Simulation summary

## FeMnSiV (No. 216)
HSE06 hybrid DFT results
computed energy gap: 0.80 eV

## Al<sub>3</sub>NbO<sub>12</sub>P<sub>2</sub> (No. 13), nonmagnetic calculation
r2SCAN meta-GGA results
computed energy gap: 5.59 eV

## BiO<sub>9</sub>V<sub>3</sub> (No. 12)
r2SCAN meta-GGA results
computed energy gap: 1.80 eV

## BeGeSb<sub>2</sub> (No. 122)
r2SCAN+rVV10 results
computed energy gap: 0.18 eV

## CoO<sub>4</sub>V<sub>2</sub> spinel
r2SCAN meta-GGA results
computed energy gap: 0.00 eV

## ScMoO5 (C2/c)
r2SCAN+U results
computed energy gap: 1.46 eV

## Hf<sub>3</sub>N<sub>2</sub>Sb (No. 194)
r2SCAN meta-GGA results
computed energy gap: 0.00 eV

## Lu4AuTa11O36 (P-1)
r2SCAN meta-GGA results
computed energy gap: 1.45 eV

## lead metastannate (No. 74)
HSE06 hybrid DFT results
computed energy gap: 2.90 eV
experiment: PbSnO3 (Fd-3m): band gap 2.8 eV (powder, UV-vis diffuse reflectance)

## CsN<sub>40</sub>Si<sub>16</sub>Ta<sub>14</sub>W<sub>2</sub> (No. 38)
r2SCAN meta-GGA results
computed energy gap: 0.00 eV

## KLa3S2F6 (P4mm)
HSE06 hybrid DFT results
computed energy gap: 2.31 eV

## Bi8Mo7Se14S12 (P1)
G0W0 with spin-orbit coupling results
computed energy gap: 0.22 eV